Computed values

MgZn3O4 in Cmmm, -3.6% uniaxial strain along [100], other dimensions held by HSE -> theoretical minimum direct band gap 3.375 eV [observed: MgZn3O4 (alloy, P63mc): band gap = 3.83 eV (film, optical absorption)]